Computed values

SrRuO3 in Cmcm | DFT (PBE) | lattice constant a: 3.249 Å | lattice constant b: 10.18 Å | lattice constant c: 7.483 Å
Cd2Mn3Te5 in Cm, Cr substituting for Mn (site 3 of 3), 1 in 9 | WC (remark: not the ground state) | net spin moment of the cell: 44 μB | largest spin moment on one atom: 4.725 μB
Li2CaGeO4 in I-42m, (100) surface, 12.8 Å film | DFT (PBEsol) | electron affinity: 3.50 eV
w-BN, (112̄0) slab, d_slab = 7.7 Å | revPBE | ionization potential: 6.50 eV
YNbO₄ (yttrium niobium oxide) in P2/c | PBE0@PBE | theoretical band gap: 6.11 eV [measured: YNbO4 (C2/c): optical gap 4.3 eV (luminescence excitation spectrum)]
Ta₂NbVO₁₀ (tantalum niobium vanadium oxide) in Pm | DFT (PBEsol) | hole mass (harmonic mean over directions): 2.455 m_e | energy of mixing from TaVO5 and TaNbO5 in the Pmn21 structure: 2.549 meV/atom
ThPt₂Si₂ (thorium platinum silicide) in Immm, neutral Pt-site vacancy, in-plane strain: -1.2% biaxial, plane: (100), cell size: 25 atoms, μ_i = μ_i(pure element) | PET-MAD-S 1.6 (machine-learned potential) | defect formation energy: 1.42 eV
Te-I | PBE+D3 | theoretical gap between filled and empty levels: 0.074 eV
MgAgAs-type HfNiSn, substitutional Al impurity at the Sn site, 1/8 substitution | DFT (PBE) | substitution energy: 0.67 eV
zinc-blende BP in F-43m, Zn substituting for B, 1 in 27 | hybrid DFT (HSE06) | theoretical widest gap near the Fermi level: 1.475 eV | theoretical gap between filled and empty levels: 0.000 eV [measured: undoped BP (F-43m): band gap 2.0 eV (300 K)]
LaYAl₂O₆ (lanthanum yttrium aluminum oxide) in R32, substitutional Pb impurity at the Al site, 1/8 substitution | HSE06@PBE (remark: doubtful) | theoretical widest gap near the Fermi level: 2.986 eV
GaSb (gallium antimonide), substitutional Zn impurity at the Ga site, 1/16 substitution | PBE+D3(BJ) (remark: doubtful: it includes the strain energy of another functional's geometry) | substitution energy: 0.38 eV